thallium gallium telluride (space group No. 166); GGA-PBEsol; cell volume per atom 28.0 Å³ per atom [lab value: TlGaTe2 (I4/mcm): volume = 30.48 Å³/atom (diffraction)]
4H-zinc sulfide, -0.75% (0001) biaxial strain; r2SCANh; computed band gap 3.54 eV [lab value: unstrained ZnS (4H, P63mc): band gap = 3.85 eV]
Mg6S4TeSe (space group No. 143), -2.4% (0001) biaxial strain; PBE0@PBE; computed band gap 4.25 eV
HfTiI8 (space group P2); DFT-LDA; hole conductivity effective mass (directional harmonic mean) 0.538 m₀
Cd3SeTe2 (space group No. 156), uniaxial strain ε = -0.5% along [1-100]; PET-MAD-S 1.6 (machine-learned potential); cell volume per atom 33.0 Å³ per atom
Ba3Al2Si2 (space group No. 71), +3% (100) biaxial strain; r²SCAN; maximum first-shell bond length around barium 3.831 Å; strain component in the direction normal to (100) -0.882 %
NaBaZrTaO6 (space group No. 216); HSE; computed smallest valence-to-conduction band gap at the same k-point 4.253 eV
niobium diselenide, ultrathin sheet, uniaxial strain ε_yy = +1%, y in-plane and ⊥ shortest lattice vector; optB88-vdW; min. optical phonon freq. at Γ (imag. as negative) 121.7 cm^-1
LaAgGa3 (space group No. 119); DFT-LDA; ΔE_f -0.56 eV atom⁻¹
NiCoB2 (space group No. 31); GGA-PBE; D_calc 7.286 g/cm^3; average distance from each atom to its closest neighbor 1.955 Å; cell parameter a 2.985 Å; cell parameter along the b axis 5.432 Å; cell parameter along the c axis 3.915 Å; mean bond length between the Ni site and its 7 nearest neighbours 2.165 Å
WMo (space group No. 67), -1.6% (001) biaxial strain; GGA-PBEsol (remark: without LO-TO splitting); highest-frequency Γ mode without LO–TO splitting 255 cm^-1
PbFCl-type BaFI, uniaxial strain ε = -0.8% along [100]; PBEsol+D3(BJ); effective mass of electrons 0.45 m₀
WMoN2 (space group No. 44), +1% axial strain along [100] at fixed cross-section; r²SCAN (remark: doubtful: the average over energy may be far from the value at the Fermi level itself, and can even change the other way); DOS near E_F (about ±0.2 eV) 0.413 states/eV per atom
antifluorite magnesium stannide; GGA-PBE; cell volume per atom 26.3 Å³ per atom [lab value: volume = 25.73 Å³/atom (diffraction)]
CsGeI3 (space group Pm-3m), on the lattice of CsSnI3; GGA-PBEsol; average distance from each atom to its closest neighbor 3.336 Å; mean bond length between the Ge site and its 6 nearest neighbours 3.081 Å
LiNaClBr (space group No. 160), +3% (0001) biaxial strain; GGA-PBEsol; min. optical phonon freq. at Γ (imag. as negative) 83.31 cm^-1; mean electronic dielectric constant ε_∞ 2.960
InGaAl2AsSb3 (space group Pm); r²SCAN; cell parameter a 7.119 Å; cell parameter along the b axis 4.321 Å; cell parameter along the c axis 7.514 Å; D_calc 4.875 g/cm^3; average distance from each atom to its closest neighbor 2.599 Å; lattice angle β of the conventional cell 90.01 deg
HfTi3O8 (space group No. 8), +2% biaxial strain parallel to (100), zero out-of-plane strain; GGA-PBEsol; average distance from each atom to its closest neighbor 1.874 Å; shortest Ti–X distance (X in the first shell) 1.749 Å; maximum first-shell bond length around titanium 2.293 Å
PdIrSi2 (space group No. 11); TPSS; DOS near E_F (about ±0.2 eV) 0.236 states/eV per atom
Ti2HfCN2 (space group No. 156), +2.4% (0001) biaxial strain; TPSS; DOS near E_F (about ±0.2 eV) 0.355 states/eV per atom; E(ε) − E(0) 18.71 meV/atom; ⟨σ_∥⟩ (tension positive) 12.02 GPa
BaSr2Ti2SnO9 (space group No. 156), +1% (11-20) biaxial strain; GGA-PBE; strain component in the direction normal to (11-20) -0.586 %
In5GaAs2P4 (space group No. 1), uniaxial strain ε = -1% along [010]; GGA-PBEsol; hole conductivity effective mass (directional harmonic mean) 0.091 m₀; E(ε) − E(0) 0.720 meV/atom; uniaxial normal stress (compression negative) -0.883 GPa
NiCuIn4 (space group No. 97); GGA-PBE; ΔE_f -0.06 eV atom⁻¹
TaVS5 (space group Pm); PET-OMAD-S (machine-learned potential); min. optical phonon freq. at Γ (imag. as negative) -37.07 cm^-1